Calculated properties

Formula	Space group	Case	Method	Result	experiment
GeO2	I41/amd	-	r2SCAN+rVV10	average volume per atom 10.3 Å^3/atom	GeO2 (P42/mnm): volume 9.26 Å³/atom (diffraction)
Y2ZnO3S	P63mc	-	HSE06	calculated minimum vertical gap between the valence and conduction bands 4.68 eV	-
cubic actinium mononitride	Fm-3m, No. 225	-	r2SCAN	ΔH_f -1.29 eV/atom	-
tetragonal PtSe₄Tl₂	I4/m, No. 87	-	vdW-DF-cx	average volume per atom 28.6 Å^3/atom	-
rhombohedral Ba₂HSb	R-3m, No. 166	(0001) face	r2SCAN+rVV10	surface energy σ 0.34 J/m^2	-
Si: silicon with 3 B added and 1 Si removed, in charge state −1, structure 9d70fd	-	-	PBEsol	energy difference ΔE with respect to the starting configuration 0.64 eV	-
CdSbBO5	C2/c	-	r2SCAN	density 6.28 g/cm^3; energy relative to competing phases 79 meV/atom; cohesive energy (E_coh) 4.79 eV/atom	-
orthorhombic BaNiSi	Pnma, No. 62	(001) face, NSP calculation	r2SCAN	vacuum work function 2.12 eV	-
Li2Lu2Cu2P3	R-3m	-	r2SCAN	average volume per atom 16.5 Å^3/atom	-
CaNiSiH	P4/nmm	-	r2SCAN+rVV10	net magnetic moment μ 0.00 μ_B/atom	-
Ni2Pd2Bi3Sb	P-6m2	-	r2SCAN	average volume per atom 20.4 Å^3/atom	-
trigonal HfI₂O₄Sc₂	P-3m1, No. 164	-	HSE06	calculated minimum vertical gap between the valence and conduction bands 3.10 eV	-